Simulation summary

| Compound | Symmetry | Method | Calculated band gap Eg [eV] | experimental value |
|---|---|---|---|---|
| tetragonal Nb₁₁FeO₁₂ | I4/mmm | r2SCAN+U | 0.0 | - |
| monoclinic ordered AgZnGe₀.₅Si₀.₅Te₃ | P2₁ | DFT-r2SCAN | 1.3 | - |
| CdZnInOF5 | Pna21 | r2SCAN+rVV10 | 2.5 | - |
| GaAl4P5 | Cm | DFT-HSE06 | 2.5 | - |
| cubic perovskite MgCsF₃ | - | DFT-HSE06 | 9.0 | - |
| tetragonal LaTeCl | P4/nmm | an optimally tuned hybrid with spin-orbit coupling | 1.2 | - |
| monoclinic YSiHBrF₃ | Pm | DFT-HSE06 | 3.7 | - |
| cubic ZrOSe | P2₁3 | DFT-HSE06 | 3.0 | - |
| tetragonal Mn₄AsTe₂ | I4/mmm | DFT-r2SCAN | 0.0 | - |
| LiBaInS3 | Cmcm | vdW-DF3-opt2 | 1.3 | - |
| hexagonal ordered CsW₁.₅Mo₁.₅Se₁.₅S₁.₅ | P6̄ | r2SCAN+rVV10 | 0.4 | - |
| Al2WSiON4 | P3m1 | DFT-HSE06 | 2.3 | - |
| tetragonal BaTe₃ | P4̄2₁m | DFT-HSE06 | 1.5 | - |
| AgNiCoO4 | P2/c | DFT-HSE06 | 1.9 | - |
| cubic AuRb | F4̄3m | DFT-HSE06 | 3.4 | - |
| monoclinic NbTiBaKO₆ | Pm | DFT-HSE06 | 3.5 | - |
| monoclinic ordered Hf₀.₅Zr₀.₅S₃ | Pm | DD-r2SCANH with spin-orbit coupling | 2.3 | - |
| orthorhombic Y₂S₃ | Pnma | HSE06+D3 | 1.3 | Y2S3 (monoclinic, P21/m): band gap 2.58 eV |
| monoclinic VLiO₃ | Cc | DFT-HSE06 | 4.7 | VLiO3 (C2/c): band gap 3.1 eV (powder, 295 K, diffuse reflectance) |
| triclinic TiIn₂S₅ | P1̄ | DFT-HSE06 | 1.6 | - |
| tetragonal BaAg₂O₂Br₂ | I4/mmm | DFT-HSE06 | 2.1 | - |
| tetragonal BeCuO₂ | P4₂/mmc | r2SCANh | 2.6 | - |
| monoclinic ScGdNaKS₄ | P2₁/c | DFT-HSE06 | 3.0 | - |
| orthorhombic Al₂YLaO₆ | Pmc2₁ | DFT-HSE06 | 6.5 | - |